Computed values

Li6LaAs3 (R-3m) by DFT (r2SCAN) => net magnetization 0.00 μB/atom
Co8 Cs1 F8 Li1 Mg3 O40 Si16 (C2, no. 5) by r2SCAN+U+rVV10 => density 3.26 g cm⁻³, formation energy with respect to competing phases 9 meV atom⁻¹
Bi1 Co2 Hf1 (P3, no. 143) by r2SCAN+rVV10 => density 12.21 g cm⁻³, formation energy with respect to competing phases 79 meV atom⁻¹, cohesive energy 4.98 eV per atom, density of states at the Fermi energy 0.30 per eV per atom
Co1 Fe1 Ge4 (P4/nbm, no. 125) by r2SCAN with spin-orbit coupling, self-consistent => self-consistent r2SCAN magnetocrystalline anisotropy constant K 0.82 MJ/m³, MAE per magnetic atom (r2SCAN, self-consistent) 0.435 meV
Al1 N5 Zr3 (C2/m, no. 12) by DFT (r2SCAN) => net magnetization 0.00 μB/atom
ordered CaTe0.8Se0.2 (I4/m, no. 87) by SCAN => density 4.22 g cm⁻³
ZnSnBi2 (I-42d) by r2SCAN+rVV10 => K_0 42 GPa
Cr2C (P-3m1) by DFT (r2SCAN) => largest site-resolved magnetic moment 1.29 μB, μ_0M 0.00 T, spin polarization ratio at the Fermi energy (absolute value) 0.00 %, energy by which FM order is favored over the best competing order -56 meV per magnetic atom
Hg2Zn3O5 (Pc) by r2SCAN+rVV10 => density 8.41 g cm⁻³, formation energy with respect to competing phases 27 meV atom⁻¹, cohesive energy 3.23 eV per atom
Ba1 Nb1 O6 Ru1 Sr1 (P63/mmc, no. 194) by DFT (r2SCAN) => net magnetization 0.00 μB/atom
dicobalt boride (Co2B) (P6222, no. 180) by DFT (r2SCAN) => net magnetization 0.90 μB/atom; vs experiment: Co2B (I4/mcm): saturation moment per atom 0.5222 μB (single crystal, easy-axis spontaneous magnetization from Arrott-Belov plots)
MgFeAl2 (Cmcm) by DFT (r2SCAN) => largest site-resolved magnetic moment 1.99 μB, μ_0M 0.00 T, spin polarization ratio at the Fermi energy (absolute value) 0.00 %, energy by which FM order is favored over the best competing order -93 meV per magnetic atom
V2SnC MAX phase (P63/mmc, no. 194) by DFT (r2SCAN) (remark: the magnetic order is undecided) => net magnetization 0.00 μB/atom
B4 Cr5 (Pnma, no. 62) by DFT (r2SCAN) (remark: the magnetic order is undecided) => net magnetization 0.00 μB/atom
As2 B1 Ga1 (I-42d, no. 122) by r2SCANh => theoretical band gap E_g 1.56 eV
In2 O7 W1 (I4/m, no. 87) by r2SCAN+rVV10 => density 6.31 g cm⁻³, formation energy with respect to competing phases 131 meV atom⁻¹, cohesive energy 5.14 eV per atom
Zr8NbPb3C6 (P63/mcm) by DFT (r2SCAN) => ΔE_f -0.83 eV per atom
H1 Mn4 Ti4 (I4/mmm, no. 139) by DFT (r2SCAN) => largest site-resolved magnetic moment 2.64 μB, μ_0M 0.44 T, spin polarization ratio at the Fermi energy (absolute value) 51 %, energy by which FM order is favored over the best competing order 83 meV per magnetic atom
Mo9Ge (P-1) by DFT (r2SCAN) => ΔE_f 0.05 eV per atom
Rb5K4Pt2C4I5 (C2/m) by r2SCAN+rVV10 => K_0 21 GPa
Fe2 O7 Si2 (Aea2, no. 41) by r2SCAN+U => theoretical E_g^dir 2.78 eV
Ca2SBr2 (R-3m) by r2SCAN+rVV10 => ΔE_f -2.36 eV per atom
Co1 O4 Sn1 (R-3m, no. 166) by r2SCAN+U+rVV10 => average volume per atom 11.5 Å3/atom
Ge2 Ni1 Ti2 (Pmn21, no. 31) by DFT (r2SCAN) => ΔE_f -0.63 eV per atom
La2TiAu4O2 (I4/mmm) by DFT (r2SCAN) => ΔE_f -1.71 eV per atom
BaReO3 (Pm-3m), (110) surface by DFT (r2SCAN) => surface energy per unit area 1.41 J m⁻²
Cr1 F1 Se3 Zr1 (P-3m1, no. 164) by r2SCAN+rVV10 => largest site-resolved magnetic moment 3.02 μB, μ_0M 0.00 T, energy by which FM order is favored over the best competing order -3 meV per magnetic atom
Ga1 Li1 Mn2 (Fm-3m, no. 225) by DFT (r2SCAN) => modulus of rigidity 55.4 GPa, Young's modulus 132 GPa
I2 O6 Se1 (C2/c, no. 15) by r2SCAN+rVV10 => modulus of rigidity 17 GPa, Young's modulus 43 GPa
O5 Y4 (Iba2, no. 45), NM calculation by DFT (r2SCAN) => average volume per atom 16.8 Å3/atom
Co1 Cs1 O2 (Fdd2, no. 43) by hybrid DFT (HSE06) => HSE06 mean altermagnetic band splitting 0.044 eV
IrCuZn3 (Cmmm) by DFT (r2SCAN) => density 11.40 g cm⁻³, formation energy with respect to competing phases 39 meV atom⁻¹, cohesive energy 3.29 eV per atom, density of states at the Fermi energy 0.33 per eV per atom